First-principles data

rhombohedral GeCSi6 in #146, -1% biaxial strain in the (0001) plane / PBEsol / theoretical bandgap energy 0.00 eV
2H-WS2 in P63/mmc / r2SCAN (remark: doubtful: it includes the strain energy of another functional's geometry) / energy relative to the R3m phase -1.35 meV/atom
monoclinic FeZnO2 in #12 / PBEsol (remark: not the ground state; doubtful) / electronic density of states near the Fermi level (within about 0.4 eV) 0.577 states/eV per atom
monoclinic InAlN2 in #8 / PBEsol / theoretical lowest direct band-gap energy E_dir 1.195 eV; vs experiment: Al0.5In0.5N (alloy, wurtzite, P63mc): optical gap = 2.56 eV (film, sputtered on sapphire, degenerate n-type 10^20-10^21 cm-3, Burstein-Moss shifted)
tetragonal NdLiOS in #129 / MACE-MPA-0 (machine-learned potential) / E_form -2.47 eV/atom
hexagonal niobium carbide (NbC) in #187 / PBE (remark: without LO-TO splitting) / top zone-centre optical mode 480 1/cm; vs experiment: NbC (Fm-3m): zone-centre TO phonon = 17 THz (zone-centre optical mode, TO and LO not distinguished)
sulvanite-type copper tantalum selenide in #215, -1.5% uniaxial strain along [111] / RPBE+U / theoretical lowest direct band-gap energy E_dir 2.277 eV
Sb4S3SeTe2, free-standing 2D crystal, +4% uniaxial strain along a shortest lattice vector / SCAN (remark: doubtful) / conduction band minimum below the vacuum level 4.83 eV
rhombohedral In3GaO6 in #146, -1.2% biaxial strain in the (0001) plane / PBE / E_strained − E_unstrained 3.703 meV/atom / mean biaxial stress (tension positive) -4.000 GPa
hexagonal W2SeTe3 in #187, P3m1 order with 15% unlike pairs / r2SCAN+rVV10 / mean atomic volume 24.3 Å^3/atom
cubic PbSnHfTiO6 in #216, at 6 GPa / PBEsol / lattice parameter along the a axis 7.945 Å / crystal density 8.586 g/cm³ / average nearest-neighbor distance 2.117 Å / shortest Ti–neighbor distance in the first coordination shell 1.929 Å / d_max from Ti to its first coordination shell 1.929 Å / ΔV/V -2.973 %
tetragonal TaZrN2 in #123 / PBE / theoretical bandgap energy 0.00 eV
tetragonal CaSrZr2O6 in #123 / PBEsol / electron band mass 0.49 m_e
trigonal GaAlN2 in #156, -1% biaxial strain in the (0001) plane / PBE / lattice parameter along the a axis 3.141 Å / c-axis lattice parameter 10.33 Å / crystal density 4.693 g/cm³ / average nearest-neighbor distance 1.918 Å / shortest Al–neighbor distance in the first coordination shell 1.906 Å / d_max from Al to its first coordination shell 1.911 Å
trigonal CuCrTe2 in #164 / PET-OMat-S (machine-learned potential) / E_form -0.09 eV/atom
β-In2Se3 in R-3m / LDA / mean atomic volume 24.0 Å^3/atom; vs experiment: volume = 27.85 Å³/atom (diffraction)